First-principles data

At the PET-OMat-S (machine-learned potential) level, Ag₅Cl₂PS₄ in Amm2, orthorhombic (under biaxial strain of +1.6% in the (010) plane) shows an average volume per atom of 23 Å3/atom. When unstrained Ag5Cl2PS4 (Amm2) is measured, the volume is 21.53 Å³/atom (diffraction). According to r²SCAN, high-temperature clinoenstatite (magnesium metasilicate) (under biaxial strain of -3% in the (001) plane) (remark: doubtful) has an energy relative to the unstrained structure of 12.67 meV/atom. At the GGA-PBE level, VTaCSi in R3m shows an average volume per atom of 13 Å3/atom. At the GGA-PBE level, LuZrPt4 in F-43m (remark: doubtful: it includes the strain energy of another functional's geometry) shows a heat of formation of -0.9 eV/atom. According to GGA-PBE, Hf₂S₆Zr in Immm, orthorhombic has a D_calc of 5.856 g/cm^3, an average nearest-neighbour interatomic distance of 2.691 Å, an a-axis length of 4.412 Å, a b of 6.232 Å, a cell length c of 13.21 Å and a mean bond length between the S site and its 4 nearest neighbours of 2.699 Å. At the r²SCAN level, CdMgTe₃Zn in P3m1, trigonal shows a heat of formation of -0.7 eV/atom. At the SevenNet-l3i5 (machine-learned potential) level, antipolar orthorhombic zirconia shows an average volume per atom of 12 Å3/atom. In the lab, ZrO2 (P21/c) shows a volume of 11.88 Å³/atom (diffraction). According to GGA-PBE, ordered Sn₀.₂₅Si₀.₇₅ in P-4m2, tetragonal has a min. optical phonon freq. at Γ (imag. as negative) of 97.94 cm^-1. At the LDA level, tetragonal potassium bifluoride shows an average volume per atom of 12 Å3/atom. In experiments on it, the volume is 13.68 Å³/atom (diffraction). According to MACE-MPA-0 (machine-learned potential), CuIn in R-3m, rhombohedral has an average volume per atom of 19 Å3/atom. At the rev-vdW-DF2 level, LaMg₂O₆Ta in P4/mmm, tetragonal shows a mean density of states in a window of roughly ±0.2 eV centred on EF of 0.203 states/eV per atom. According to r²SCANh, AgAlF₅K in Pmmm, orthorhombic (strained +3.38% in shear between [001] and [100]) has a computed VBM–CBM gap of 4.8 eV. According to GGA-PBEsol, BaLa₂O₆Zr in P2₁/c, monoclinic (-3% uniaxial strain parallel to [010]) has a maximum first-shell bond length around oxygen of 2.551 Å and an average strain perpendicular to the loading direction of 1.489 %. At the r²SCAN+D4 level, Se (selenium) in Pm-3m, cubic (Pm-3m starting model) shows a bulk elastic modulus of 80 GPa. When Se (P3121) is measured, the bulk modulus is 8.3 GPa (298 K). At the SevenNet-l3i5 (machine-learned potential) level, Hf₂N₃O₄Sc₃ in Immm, orthorhombic shows a min. optical phonon freq. at Γ (imag. as negative) of -314.6 cm^-1. At the LDA level, YCo6Ge6 in P6/mmm shows an average volume per atom of 13 Å3/atom. At the GGA-PBEsol level, CaHfO₆Sc₂ in R-3, rhombohedral (at 3 GPa) (remark: doubtful) shows a conduction-band effective mass of 1.40 m_0. At the GGA-PBEsol level, InF3 in R-3c shows an average volume per atom of 15 Å3/atom. Measurements on it find a volume of 15.19 Å³/atom (diffraction). At the GGA-PBE level, Mo6Co7 in R-3m (+1.6% biaxial strain in the (0001) plane) shows a mean density of states in a window of roughly ±0.4 eV centred on EF of 1.185 states/eV per atom, a spin polarization around the Fermi energy of -6.60 % and a max. atomic spin moment ms of 1.172 μ_B. According to GGA-PBEsol, hcp aluminum in P6₃/mmc, hexagonal has an a-axis length of 2.840 Å, a cell length c of 4.672 Å, a D_calc of 2.746 g/cm^3, an average nearest-neighbour interatomic distance of 2.840 Å and a shortest interatomic distance involving Al of 2.840 Å. Measurements on Al (phase not stated) find a density of 2.7 g/cm³ (293 K, cubic). At the GGA-PBEsol level, CIn₂Te in R3m, rhombohedral (under biaxial strain of -1% in the (0001) plane) shows a mean density of states in a window of roughly ±0.2 eV centred on EF of 0.022 states/eV per atom, an energy relative to the unstrained structure of 2.284 meV/atom and an average in-plane stress (tensile positive) of -1.454 GPa. At the GGA-PBE level, Zr3Si3P8 in P-6 shows a mean density of states in a window of roughly ±0.4 eV centred on EF of 0.350 states/eV per atom. According to GGA-PBE, CoPd5Tl2B2 in P4/mbm has a magnetic moment per atom of 0.0 μ_B/atom. At the GGA-PBE level, ordered Ga₀.₅Al₀.₅N in P3m1, trigonal ((0001) biaxial strain, ε∥ = -3%, ε⊥ = 0) shows a computed VBM–CBM gap of 2.8 eV.